In2Al3As3Bi2 (space group Imm2, orthorhombic), keeping the In2Al3As3Sb2 lattice
functional: SevenNet-0 (machine-learned potential)
remark: without LO-TO splitting
maximum zone-center phonon frequency (no LO-TO splitting): 306 cm^-1

Ca2IrH5 (space group I4mm)
functional: PET-OMAD-S (machine-learned potential)
remark: without LO-TO splitting
maximum zone-center phonon frequency (no LO-TO splitting): 1949 cm^-1

Li2YAlO4 (space group I-42m)
functional: DFT-PBEsol
remark: without LO-TO splitting
maximum zone-center phonon frequency (no LO-TO splitting): 705 cm^-1

Sr2AgZn (space group Fm-3m)
functional: DFT (LDA)
remark: without LO-TO splitting
maximum zone-center phonon frequency (no LO-TO splitting): 130 cm^-1

MgZnTe2 (space group I-42d, tetragonal), -0.5% biaxial strain parallel to (110)
functional: DFT-PBEsol
remark: without LO-TO splitting
maximum zone-center phonon frequency (no LO-TO splitting): 256 cm^-1

alpha-quartz GeO2 (space group P3121), +3% biaxial strain in the (0001) plane
functional: SG4
remark: without LO-TO splitting
maximum zone-center phonon frequency (no LO-TO splitting): 914 cm^-1
experimental value: unstrained GeO2 (P3121): highest zone-centre phonon 960 cm⁻¹ (Raman)

In3AlN3Sb (space group Pmm2, orthorhombic)
functional: DFT-PBEsol
remark: without LO-TO splitting
maximum zone-center phonon frequency (no LO-TO splitting): 564 cm^-1

epsilon-Au3In, +0.75% biaxial strain parallel to (001)
functional: MACE-MPA-0 (machine-learned potential)
remark: without LO-TO splitting
maximum zone-center phonon frequency (no LO-TO splitting): 123 cm^-1

Ta2NbCN2 (space group Imm2)
functional: DFT-PBEsol
remark: without LO-TO splitting
maximum zone-center phonon frequency (no LO-TO splitting): 739 cm^-1

NbTe2 (niobium(IV) telluride) (space group R3m, rhombohedral)
functional: optB88-vdW
remark: without LO-TO splitting
maximum zone-center phonon frequency (no LO-TO splitting): 225 cm^-1
experimental value: NbTe2 (monoclinic distorted 1T, C2/m): highest zone-centre phonon 254.1 cm⁻¹ (Raman spectroscopy)

PdCu4 (space group I4/m), +2.25% uniaxial strain along [001]
functional: MACE-MPA-0 (machine-learned potential)
remark: without LO-TO splitting
maximum zone-center phonon frequency (no LO-TO splitting): 205 cm^-1

HgGa4P4Se (space group R3m)
functional: PET-MAD-S 1.6 (machine-learned potential)
remark: without LO-TO splitting
maximum zone-center phonon frequency (no LO-TO splitting): 374 cm^-1